Calculated properties

DFT-r2SCAN gives Ir2ZnSe4 (No. 227) a calculated electronic band gap of 0.9 eV.
DFT-HSE06 gives TlSbF8 (No. 4) a calculated electronic band gap of 3.9 eV.
DFT-r2SCAN gives SnLa3CN (No. 99) a calculated electronic band gap of 0.0 eV.
DD-r2SCANH with spin-orbit coupling gives B1 rubidium chloride a calculated electronic band gap of 8.7 eV. In the lab, it shows a band gap of 8.2 eV (rocksalt, 80 K, direct, Γ15(3/2)-Γ1 interband threshold, optical absorption).
DFT-HSE06 predicts that wurtzite boron phosphide has a calculated electronic band gap of 1.7 eV. In experiments on BP (F-43m), the band gap is 2.0 eV (298 K).
DFT-HSE06 gives TiO2 (P4/nmm) a calculated electronic band gap of 3.0 eV. Experimentally, TiO2 (phase not stated) has a band gap of 3.03 eV (0 K, direct).
r2SCAN+rVV10 predicts that PbCs2I2Cl2 (No. 139) has a calculated electronic band gap of 2.7 eV. In experiments on PbCs2I2Cl2 (I4/mmm), the optical gap is 3.01 eV (diffuse reflectance).
DFT-HSE06 gives PbHfO3 (R3c) a calculated electronic band gap of 4.1 eV. Experimentally, PbHfO3 (perovskite, Pbam) has a band gap of 3.4 eV (optical measurement).
DFT-HSE06 predicts that zinc-blende beryllium sulphide has a calculated electronic band gap of 4.1 eV. When BeS (F-43m) is measured, the band gap is 5.5 eV.
DFT-HSE06 gives NiScAs (No. 216) a calculated electronic band gap of 0.7 eV.
DD-RSH-CAM with spin-orbit coupling gives SnCaN2 (No. 166) a calculated electronic band gap of 2.9 eV. Experiment gives it a band gap of 2.3 eV (UV-vis diffuse reflectance).
DFT-HSE06 predicts that indium oxybromide (No. 129) has a calculated electronic band gap of 2.1 eV.
DFT-r2SCAN gives AlBe2 (No. 227) a calculated electronic band gap of 0.0 eV.
r2SCAN+rVV10 predicts that zirconium silicon selenide (No. 129) has a calculated electronic band gap of 0.0 eV.
DD-r2SCANH with spin-orbit coupling gives vaterite-type yttrium borate (No. 15) a calculated electronic band gap of 8.8 eV.
DFT-HSE06 predicts that Nb3SCl7 (No. 156) has a calculated electronic band gap of 1.7 eV.
DFT-r2SCAN predicts that WKCsO4 (No. 12) has a calculated electronic band gap of 5.3 eV.
HSE06+D3 gives In2ZnTeS3 (No. 10) a calculated electronic band gap of 1.7 eV.
DFT-HSE06 gives Ca3NCl3 (No. 221) a calculated electronic band gap of 2.5 eV.
r2SCAN+rVV10 gives AuBe5-type Cu5Zr a calculated electronic band gap of 0.0 eV.
DFT-HSE06 predicts that Mg8B5N10I (No. 74) has a calculated electronic band gap of 3.9 eV.
DFT-r2SCAN gives ceria (CeO2) (Fm-3m) a calculated electronic band gap of 2.2 eV. Measurements on it find a band gap of 3.2 eV (approximate value).
GW (G0W0 from r2SCAN) predicts that CaSrSeCl2 (No. 156) has a calculated electronic band gap of 5.7 eV.
DFT-HSE06 gives CsSb4O6I (No. 191) a calculated electronic band gap of 3.3 eV.
DFT-HSE06 gives zinc-blende beryllium polonide (No. 216) a calculated electronic band gap of 2.2 eV.
r2SCAN+rVV10 gives Nb2SiTe2 (No. 160) a calculated electronic band gap of 0.0 eV.
DFT-r2SCAN predicts that Ni4Mg4Pu3 (No. 71) has a calculated electronic band gap of 0.0 eV.
DD-r2SCANH with spin-orbit coupling predicts that SLAO (No. 63) has a calculated electronic band gap of 5.6 eV.
DFT-HSE06 gives Cs3BN2 (No. 139) a calculated electronic band gap of 2.5 eV.
an optimally tuned hybrid with spin-orbit coupling predicts that ZrBrCl (No. 164) has a calculated electronic band gap of 1.2 eV.
DFT-HSE06 gives TiBiO3Cl (No. 12) a calculated electronic band gap of 3.8 eV.
r2SCAN+rVV10 predicts that ReO3Br (Pmn21) has a calculated electronic band gap of 1.3 eV.